First-principles data

Al₂RuTi (No. 216), ε_biax = +1.2% in the (001) plane by PBEsol => calculated lowest direct bandgap 0.506 eV
cubic CeO₂, +1.6% [110] uniaxial strain by HSE06 => calculated lowest direct bandgap 3.618 eV; vs experiment: unstrained CeO2 (fluorite, Fm-3m): smallest direct gap 3.37 eV (powder, diffuse reflectance)
wurtzite AlP (No. 186), at 6 gigapascals by HSE06 => calculated lowest direct bandgap 3.458 eV; vs experiment: AlP (zincblende, F-43m) at ambient pressure: smallest direct gap 3.62 eV (298 K)
C₃Ge₂ (No. 119) by DD-RSH-CAM => calculated lowest direct bandgap 2.077 eV
Cd₂S₃SeZn₂ (No. 1) by HSE06 => calculated lowest direct bandgap 2.131 eV
Ca₂SnTe₃ (No. 71), -2% [010] uniaxial strain by HSE06 => calculated lowest direct bandgap 1.551 eV
Br₄I₂K₂LiSc (No. 87), ε_biax = -1.5% in the (110) plane by DD-r2SCANH => calculated lowest direct bandgap 5.391 eV
AgAlS₃Zn (No. 8) by evGW0@r2SCAN => calculated lowest direct bandgap 2.881 eV
Sc2MgO4 (R3m) by PBEsol0 => calculated lowest direct bandgap 5.728 eV
H₆Li₂O₆Pt (No. 147), -2.25% biaxial strain in (0001), no Poisson relaxation by LDA => calculated lowest direct bandgap 2.680 eV
CdTe, +2% biaxial strain in (111), no Poisson relaxation by LC-ωPBE => calculated lowest direct bandgap 5.802 eV; vs experiment: unstrained CdTe (F-43m): band gap 1.44 eV (298 K)
Cl₃H₄NPb (No. 146), at 12 gigapascals by evGW0@r2SCAN => calculated lowest direct bandgap 5.402 eV
SZn (No. 186), +3% biaxial strain in (0001), no Poisson relaxation by HSE06 => calculated lowest direct bandgap 3.011 eV; vs experiment: unstrained SZn (β, F-43m): band gap 3.6 eV (0 K)
AsCuNa₂S₄ (No. 121) by HSE06 => calculated lowest direct bandgap 2.081 eV
ClHK₂O (No. 11), +1% [001] uniaxial strain by sX-LDA => calculated lowest direct bandgap 5.027 eV
O₄PbSr₃ (No. 38), ε_biax = +1.5% in the (100) plane by HSE06 => calculated lowest direct bandgap 2.801 eV
INaPbSe (No. 160) by PBE0 => calculated lowest direct bandgap 3.414 eV
AgO₂Sc (No. 194), at 8 gigapascals by HSE06 => calculated lowest direct bandgap 4.150 eV
WSnMo2S8 (P-6m2) by HISS => calculated lowest direct bandgap 1.466 eV
AlAs₂Ga₃P₂ (No. 42) by r2SCANh => calculated lowest direct bandgap 2.216 eV
CaMoO4 (P4/nbm) by HSE06 => calculated lowest direct bandgap 4.356 eV; vs experiment: CaMoO4 (I41/a): band gap 3.87 eV (powder, optical band gap)
rock-salt ZnO (Fm-3m), -0.5% uniaxial strain along [111] by HISS => calculated lowest direct bandgap 5.097 eV; vs experiment: unstrained ZnO (adamantine, P63mc): band gap 3.3 eV (300 K)
F₃HgIn (No. 221) by mBJ => calculated lowest direct bandgap 3.829 eV
As₂Ga₂In₅P₅ (No. 160), ε_biax = +0.75% in the (0001) plane by HSE06 => calculated lowest direct bandgap 0.876 eV, E_strain 1.287 meV per atom, mean in-plane stress (negative in compression) 1.091 GPa
CrO₄Sr (No. 141), fixed CaCrO₄ cell by r2SCAN => calculated lowest direct bandgap 2.530 eV
BeCd2Te3 (P3m1) by M06-SX => calculated lowest direct bandgap 2.004 eV
RbTe₂Y (No. 166), fixed RbScTe₂ cell by LDA => calculated lowest direct bandgap 1.643 eV
ordered Mg₀.₅Cd₀.₅S (No. 160), [0001] axis strained by +1%, remaining dimensions unchanged by PBEsol => calculated lowest direct bandgap 1.791 eV
AsBeLi (No. 194) by DD-RSH-CAM => calculated lowest direct bandgap 2.454 eV
AgNaSiTe₄Zn (No. 82) by HSE06 => calculated lowest direct bandgap 2.124 eV
1T-GeI₂ by HISS => calculated lowest direct bandgap 2.885 eV; vs experiment: band gap 2.59 eV (optical measurement)
cubic perovskite Br₃CaCs (No. 221) by PBEsol => calculated lowest direct bandgap 4.634 eV